Computed values

When CaTiO3 (Amm2) is calculated with MS2, the calculated Eg is 2.37 eV. Measurements on CaTiO3 (Pnma) find a band gap of 3.2 eV (powder, 295 K, UV-vis absorption).

We ran HSE06 on ZnGeSi2O7 (C2, monoclinic) and found that its calculated Eg is 5.65 eV.

We ran HSE06 on CdI2-type magnesium diiodide (-1% biaxial strain in the (0001) plane) and found that its calculated Eg is 4.46 eV.

When Cd2SeTe (Cm, monoclinic) (+2% biaxial strain in the (001) plane, other dimensions held) is calculated with HSE06@PBE, the calculated Eg is 1.06 eV.